Calculated properties

- ilmenite-type SnMnO3 [R-3], at 5 GPa: PBEsol V/N 11.6 Å³ per atom; vs measured: SnMnO3 (R-3) at ambient pressure: volume 12.02 Å³/atom (diffraction)
- CeRbOSe [Pmm2], (001)-plane biaxial strain: +2.4%: PBEsol V/N 30.8 Å³ per atom
- Si3Sb4 [P63/m]: PBE V/N 32.9 Å³ per atom
- MgSb2O5 [Cmcm]: PBEsol V/N 14.0 Å³ per atom
- rock-salt tin monophosphide: PBE V/N 21.8 Å³ per atom
- ZnCdMg2Te4 [Cm]: PBE V/N 33.6 Å³ per atom
- ordered Zr0.5Ti0.5Si2 [F222], (010)-plane biaxial strain: -1.6%: r2SCAN V/N 14.9 Å³ per atom
- high-temperature clinoenstatite (magnesium metasilicate), uniaxial [010] strain of +1%: rigid-ion Morse (force field) V/N 11.1 Å³ per atom; vs measured: unstrained MgSiO3 (Pbca): volume 10.41 Å³/atom (diffraction)
- VLiF3 [R-3], (0001)-plane biaxial strain: -3%: PBEsol V/N 9.7 Å³ per atom
- TiGe [P63/mmc]: r2SCAN V/N 17.9 Å³ per atom
- MgBrI [P3m1]: PET-MAD-S 1.6+D3(BJ) (machine-learned potential) V/N 30.1 Å³ per atom
- LiLaTiO4 [P4/nmm], -2.25% biaxial strain in the (001) plane: PBE+D3(BJ) V/N 12.1 Å³ per atom; vs measured: unstrained LiLaTiO4 (P4/nmm): volume 12.28 Å³/atom (diffraction)
- SnGe3SSe3 [Pm], uniaxial [001] strain of +1.5%: LDA V/N 22.2 Å³ per atom
- MoOsK2O6 [P4/mmm]: PBE V/N 12.2 Å³ per atom
- galena (lead sulfide) [Fm-3m]: PBE V/N 27.1 Å³ per atom; vs measured: volume 25.86 Å³/atom (120 K, diffraction)
- Al4CuNi3 [P4/mmm], uniaxial [001] strain of +1.5%: PBEsol V/N 12.0 Å³ per atom